- alpha-gallium oxide (R-3c): r2SCAN+rVV10 m_e* 0.26 m0 [measured: Ga2O3 (alpha (corundum, rhombohedral), R-3c): electron mass = 0.297 m_e (film, in the basal plane, infrared ellipsometry)]
- AlRu2La2 (P4/mbm): DFT-r2SCAN total magnetic moment per atom 0.0 μB/atom
- (001)-oriented AuPtRh8 surface (P4/mmm): learned potential, on a structure that it relaxed and DFT didn't MLIP adsorption energy of N (MLIP-relaxed structure, no DFT relaxation) -0.36 eV, MLIP adsorption energy of O (MLIP-relaxed structure, no DFT relaxation) 0.48 eV, adsorption energy of N relative to that of O from a machine-learned potential, on a structure relaxed with that potential rather than DFT -0.84 eV
- MgTl2S2 (P-3m1): r2SCAN+rVV10 calculated band gap E_g 0.7 eV
- RbSn2Cl5 (I4/mcm): r2SCAN+rVV10 calculated band gap E_g 3.2 eV
- Ti2YSi (Cmcm): DFT-r2SCAN total magnetic moment per atom 0.1 μB/atom
- (101)-oriented Bi2Pb3Au12Ca surface (Imm2): DFT-r2SCAN γ_surf 0.7 J/m^2
- Cu2NpSi2 (I4/mmm): DFT-r2SCAN (remark: the magnetic order is undecided) maximum atomic magnetic moment μ_max 3.59 Bohr magnetons, magnetization 0.00 T, magnitude of the spin polarisation P at the Fermi energy 0.0 %, energy of the lowest non-ferromagnetic order relative to the ferromagnetic state -2 meV per magnetic atom [measured: ordered moment = 2 μB (ThCr2Si2 type, for Np)]
- Hg3Y2Gd (P4/mmm): DFT-r2SCAN (remark: the magnetic order is undecided) total magnetic moment per atom 1.3 μB/atom
- HO–Si(O)(O)–Si–CCH dimers at −0.5% strain: r2SCAN ΔSCF with a full core hole shift in 2p binding energy of the Si atom on the left 2.65 eV, 2p core-level shift (CLS) of the right-hand silicon atom 0.67 eV
- 3C-SiC:NV⁻ with back Sn+Sn+Sn at an applied strain of (−0.2, −0.9, −2)%: VASP (PBE) fine-structure parameter D 1580 MHz, a_iso(¹³C) at C1 66.3 MHz, dipolar coupling constant b for ¹³C on site C1 20.7 MHz
- LuIrGa (Pnma): DFT-r2SCAN total magnetic moment per atom 0.0 μB/atom
- RbKS (Pnma): r2SCAN+U ΔSCF, scaled to measurement estimated E_abs (Eu²⁺, lowest 4f→5d) 2.64 eV
- CoSbSe (P2_1/c): r2SCAN+rVV10 ΔH_f -0.3 eV atom⁻¹
- magnesium thioaluminate (Fd-3m): DFT-PBEsol density ρ 2.62 g/cm³
- Si: the Si(001) surface with 1 Ge, 1 O, 1 Si and 3 H added, structure 528c76: our DFT code (PBEsol) energy relative to the initial configuration -3.89 eV